| Compound | Space group | Case | experimental value | Functional | Remark | Result |
|---|---|---|---|---|---|---|
| HfNb2Si2C5 | #156 | - | - | vdW-DF2 | - | atomic volume 13.8 Å3/atom |
| Cd5Zn3Se6Te2 | #160 | - | - | PET-MAD-S 1.6 (machine-learned potential) | without LO-TO splitting | ω_max(Γ) 229 cm-1 |
| Ru2TaVO8 | #44 | - | - | BLYP | - | computed band gap 0.00 eV |
| spinel CdAl2O4 | - | at 4 gigapascals | - | GLLB-SC | doubtful | directional harmonic mean hole mass ⟨1/m_h*⟩⁻¹ 0.974 m0 |
| Hf4TiSe5Te5 | #156 | +0.75% [1-100] uniaxial strain | - | r²SCAN+rVV10 | - | electronic DOS in a window of about ±0.4 eV centered on the Fermi energy 0.264 states/eV per atom; strain energy per atom 0.295 meV per atom; uniaxial normal stress (compression negative) 0.594 GPa |
| TaW3Cu2 | #65 | +3% [010] uniaxial strain | - | HSE06 | - | atomic volume 15.3 Å3/atom |
| UO2Br | #63 | - | volume = 20.63 Å³/atom (diffraction) | r²SCAN+D3(BJ) | - | atomic volume 20.8 Å3/atom |
| CdHgSSe | #17 | - | - | r2SCAN | - | atomic volume 27.5 Å3/atom |
| TiWCSi | R3m | -2.4% biaxial strain in the (0001) plane | - | r2SCAN | - | unit cell dimension a 3.001 Å; unit-cell edge length c 19.71 Å; density 8.809 g cm⁻³; ⟨d_NN⟩ 2.242 Å; minimum first-shell distance around Ti 2.076 Å; maximum first-shell bond length around titanium 2.076 Å |
| Mn5Ge2 | #15 | - | - | r2SCAN | - | density 6.742 g cm⁻³; ⟨d_NN⟩ 2.574 Å; unit cell dimension a 12.49 Å; b lattice parameter 4.796 Å; unit-cell edge length c 6.936 Å; angle between the a and c axes of the conventional cell 95.24 degrees |
| orthorhombic CaZrO3 | #62 | +0.8% [010] uniaxial strain | - | r2SCAN | - | maximum first-shell bond length around oxygen 2.448 Å; average lateral strain -0.179 % |
| Rb2LaBiS4 | #10 | - | - | HSE06 | - | minimum first-shell distance around Bi 2.853 Å; maximum first-shell bond length around bismuth 2.869 Å |
| BaPbHgO2Cl2 | Cm | - | - | WC | - | ΔH_f -1.71 eV atom⁻¹ |
| Pb3Cu2O5 | #71 | - | - | r2SCAN | - | density 9.456 g cm⁻³; ⟨d_NN⟩ 2.137 Å; unit cell dimension a 3.507 Å; b lattice parameter 3.963 Å; unit-cell edge length c 20.94 Å; Pb-site bond distance averaged over the first neighbor shell 2.642 Å |
| Ba2BiSb3O8 | #8 | - | - | rSCAN | doubtful | directional harmonic mean hole mass ⟨1/m_h*⟩⁻¹ 1.726 m0 |
| ZrTiV3Ni | #160 | - | - | PET-OMat-S (machine-learned potential) | - | Hill shear modulus 44.45 GPa; E_Hill 120.8 GPa; second-order elastic constant C11 189.8 GPa; second-order elastic constant C12 106.7 GPa; second-order elastic constant C13 121.1 GPa; second-order elastic constant C33 216.4 GPa |